According to SOGGA, CaMgAgLa (F4̄3m) (remark: without LO-TO splitting) has a highest-frequency Γ mode without LO–TO splitting of 215 1/cm.
At the SevenNet-l3i5 (machine-learned potential) level, MoP₂ (C2/m) (pressurized to 9 GPa) (remark: without LO-TO splitting) shows a highest-frequency Γ mode without LO–TO splitting of 453 1/cm.
At the HSE06 level, Ir₂Cu₂Pt (C2/m) (remark: without LO-TO splitting) shows a highest-frequency Γ mode without LO–TO splitting of 230 1/cm.
At the r2SCAN level, Cd2ZnS3 (P63mc) (remark: without LO-TO splitting) shows a highest-frequency Γ mode without LO–TO splitting of 334 1/cm.
At the HSE06 level, Zn₅Se₄Te (I4̄m2) (biaxially strained by -2% in the (100) plane) (remark: without LO-TO splitting) shows a highest-frequency Γ mode without LO–TO splitting of 240 1/cm.
At the r2SCAN+D3(BJ) level, vacancy-ordered double perovskite Rb2SnCl6 (Fm-3m) (-2% uniaxial strain along [001]) (remark: without LO-TO splitting) shows a highest-frequency Γ mode without LO–TO splitting of 316 1/cm. As measured, unstrained Rb2SnCl6 (Fm-3m) has a highest zone-centre phonon of 318.2 cm⁻¹ (single crystal, 295 K, Raman).
According to GFN1-xTB (tight binding), InAl₂P₃ (I4̄m2) (remark: without LO-TO splitting) has a highest-frequency Γ mode without LO–TO splitting of 377 1/cm.
According to PBEsol, AgGeP (R3m) (remark: without LO-TO splitting) has a highest-frequency Γ mode without LO–TO splitting of 431 1/cm.
At the PBEsol level, L10 TaIr (under uniaxial strain of +1.5% in the [100] direction, other dimensions fixed) (remark: without LO-TO splitting) shows a highest-frequency Γ mode without LO–TO splitting of 171 1/cm.
At the MACE-MPA-0 (machine-learned potential) level, LaNi2SbC (Cmcm) (remark: without LO-TO splitting) shows a highest-frequency Γ mode without LO–TO splitting of 745 1/cm.
According to r2SCAN, InGa2Sb3 (I-4m2) (at 1 GPa) (remark: without LO-TO splitting) has a highest-frequency Γ mode without LO–TO splitting of 220 1/cm.
According to PET-OMAD-S (machine-learned potential), In2PSb (C2/m) (remark: without LO-TO splitting) has a highest-frequency Γ mode without LO–TO splitting of 180 1/cm.
According to HSE06, TlPF₆ (R3̄m) (remark: without LO-TO splitting) has a highest-frequency Γ mode without LO–TO splitting of 823 1/cm.
According to PBEsol, Ag2AlGaS4 (I-4) (remark: without LO-TO splitting) has a highest-frequency Γ mode without LO–TO splitting of 425 1/cm.
At the HSE06 level, Mg3CdHg2Se6 (C2/m) (on the lattice of Mg3CdHg2S6) (remark: without LO-TO splitting) shows a highest-frequency Γ mode without LO–TO splitting of 353 1/cm.
At the PBEsol level, GeSi₄ (I4̄m2) (remark: without LO-TO splitting) shows a highest-frequency Γ mode without LO–TO splitting of 493 1/cm.
At the r2SCAN level, WRuNi₂ (I4̄m2) (remark: without LO-TO splitting) shows a highest-frequency Γ mode without LO–TO splitting of 245 1/cm.
At the r2SCAN level, Ga₃AlBAs₅ (Imm2) (remark: without LO-TO splitting) shows a highest-frequency Γ mode without LO–TO splitting of 575 1/cm.
According to optB88-vdW, MoRh (P4/mmm) (remark: without LO-TO splitting) has a highest-frequency Γ mode without LO–TO splitting of 183 1/cm.
According to SevenNet-0 (machine-learned potential), RbVSe₂ (I4̄m2) (remark: without LO-TO splitting) has a highest-frequency Γ mode without LO–TO splitting of 215 1/cm.
According to MACE-MPA-0 (machine-learned potential), La2Pt2O3N (Fmmm) (remark: doubtful: it relaxed to a cell whose proportions differ from the given one's by over 8%; without LO-TO splitting) has a highest-frequency Γ mode without LO–TO splitting of 774 1/cm.
At the PBEsol level, CuSnSb (P3m1) (remark: without LO-TO splitting) shows a highest-frequency Γ mode without LO–TO splitting of 192 1/cm.
According to PBEsol, Ag₂HgSnS₂TeSe (P1) (remark: without LO-TO splitting) has a highest-frequency Γ mode without LO–TO splitting of 314 1/cm.
According to PBEsol, Sn₃SiGe₄ (Cm) (uniaxial strain ∥ [001]: +3%) (remark: without LO-TO splitting) has a highest-frequency Γ mode without LO–TO splitting of 327 1/cm.